Simulation summary

crystal	symmetry	case	method	result	experiment
orthorhombic RuTiZrPb3O9	Amm2	+2.4% biaxial strain in the (100) plane	DFT (r2SCAN)	a 3.958 Å; unit cell dimension b 5.824 Å; cell length c 17.68 Å; density 8.195 g/cm3; mean nearest-neighbour (NN) spacing 2.047 Å; distance from zirconium to the closest atom in its first coordination shell 2.023 Å	-
triclinic C10H14O4Pt	P-1	at 2 GPa	HSE06+D3	volume 8.3 Å3/atom	C10H14O4Pt (P-1) at ambient pressure: volume 9.54 Å³/atom (200 K, diffraction)
rhombohedral W2ZnY2Pb2O12	R-3	-0.5% biaxial strain in the (0001) plane	DFT (r2SCAN)	calculated energy gap 2.98 eV	-
wolframite indium orthotantalate	P2/c	+2% biaxial strain in the (010) plane, other dimensions held	DFT (PBEsol)	CBM effective mass 1.01 m0	-